rhombohedral KIO3 [R3m], R3 symmetry before relaxation | SevenNet-0 (machine-learned potential) | mean atomic volume 18.8 Å3/atom [measured: KIO3 (P1): volume = 17.76 Å³/atom (diffraction)]
akimotoite (MgSiO3), +2% axial strain in the [0001] direction | PET-OMat-S (machine-learned potential) | mean atomic volume 9.2 Å3/atom [measured: unstrained MgSiO3 (R-3): volume = 8.75 Å³/atom (diffraction)]
CdCl2-type MgCl2 | PET-MAD-S 1.6+D3(BJ) (machine-learned potential) | E − E_1T -2.12 meV per atom
Bi2Te3, sheet | HSE06@PBE | theoretical Eg 1.44 eV